DFT results

Cd2SnGeO6 (R3) | GGA-PBE | CBM effective mass: 0.16 m0
TaCo6Ge6 (P6/mmm, #191) | GGA-PBE | DOS within ~0.4 eV of EF: 0.771 states/eV per atom
Zn2In2O5 (P63/mmc), +3% biaxial strain in the (0001) plane, other dimensions held | GGA-PBEsol | mean NN distance: 2.056 Å | shortest bond length from O to its first coordination sphere: 1.981 Å | longest O bond length in the first coordination shell: 2.185 Å
CoNiBr4, 2D slab, +2.25% biaxial strain in its plane | LDA+U | largest on-site spin moment: 2.653 Bohr magnetons
NaLiFe4O6 (P-3m1, #164) | MACE-MPA-0 (machine-learned potential) | Hill-averaged shear modulus GH: 45.49 GPa | E_VRH: 122.2 GPa | elastic stiffness c11: 228.5 GPa | elastic stiffness c12: 117.1 GPa | elastic stiffness c13: 77.29 GPa | elastic stiffness c33: 188.4 GPa
GeSiO4 (Cmmm, #65) | revPBE (remark: doubtful: it includes the strain energy of another functional's geometry) | enthalpy of formation: -1.88 eV/atom
TiSiC2 (R3m), -2% biaxial strain in the (0001) plane | GGA-PBEsol | strain along the (0001) plane normal: 1.075 %
RbSn2N3O12 (R-3, #148) | r²SCAN | directional harmonic mean hole mass ⟨1/mh*⟩⁻¹: 2.780 m0
SbInSeTe2, 2D slab | r²SCAN+D3(BJ) (remark: doubtful) | valence band maximum below the vacuum level: 4.97 eV
Pt3Zn3AlIn (Amm2, #38) | MACE-MPA-0 (machine-learned potential) | enthalpy of formation: -0.45 eV/atom
aluminum nitride (Fm-3m, #225) | HSE06+D3(BJ) | theoretical electronic band gap: 6.00 eV; vs experiment: AlN (wurtzite, P63mc): band gap = 6.2 eV (298 K)
NbMo3S8 (Imm2) | GFN1-xTB (tight binding) | V/N: 17.3 Å3/atom
SiGe (Pmna, #53) | GGA-PBE | V/N: 22.1 Å3/atom
CsFeS2 (Immm, #71), +3% biaxial strain in the (001) plane | GGA-PBE | V/N: 31.1 Å3/atom; vs experiment: unstrained CsFeS2 (Immm): volume = 28.79 Å³/atom (diffraction)
h-boron nitride (P63/mmc, #194), -3% uniaxial strain along [11-20] | PBE0@PBE (remark: doubtful: the step to a band edge, which was taken from another method's bands, may not hold here) | theoretical lowest direct band-gap energy E_dir: 5.613 eV; vs experiment: BN (hexagonal (h-BN), P63/mmc): smallest direct gap = 6.45 eV (film, doped, 300 K, photocurrent excitation spectroscopy)
SnPtS2Se2 (P3m1, #156), +1.12% shear strain between [11-20] and [0001] | rev-vdW-DF2 (remark: doubtful: the gap is so narrow that the bands may be crossed or inverted) | theoretical electronic band gap: 0.06 eV